Calculated properties

Task: estimate the DFT (PBEsol) result for B2AsSb (P-4m2) (+1.2% biaxial strain in the (001) plane).
Answer: ε⊥ (normal to the (001) plane) -0.691 %

Q: What does GW (G0W0@LDA) give for cubic lithium antimonide (+3.6% shear strain between [001] and [110])?
A: The calculated minimum direct energy gap is 2.942 eV.
Experiment gives Li3Sb (Fm-3m) a smallest direct gap of 3.1 eV (film, optical).